Simulation summary

BaTiO(BO3)F (P1) | r2SCAN (remark: without LO-TO splitting) | highest zone-center phonon frequency 1248 cm⁻¹
LiGaO2 (#122), temperature: 300 | Boltzmann equation in r2SCAN | mean lattice thermal conductivity in r2SCAN at 300 K 24.8 W/(m K) | lattice thermal conductivity in its worst direction at 300 K by the Boltzmann equation in r2SCAN 21.09 W/(m K) | ratio of the best direction's lattice thermal conductivity to the worst's at 300 K by the Boltzmann equation in r2SCAN 1.53 | mean width of the phonons, as a share of their frequency, at 300 K by the Boltzmann equation in r2SCAN 0.80 % | share of the lattice thermal conductivity that is tunnelling between modes at 300 K by the Boltzmann equation in r2SCAN 1.00 % [observed: LiGaO2 (Pna21): thermal conductivity 17 W/(m K) (single crystal, 295 K, 3-omega)]
Rb4Pd (#176) | r2SCAN+rVV10 | formation energy 0.1 eV per atom
FeSc3O6 (#206) | r2SCAN+U | net magnetic moment 0.0 μB per atom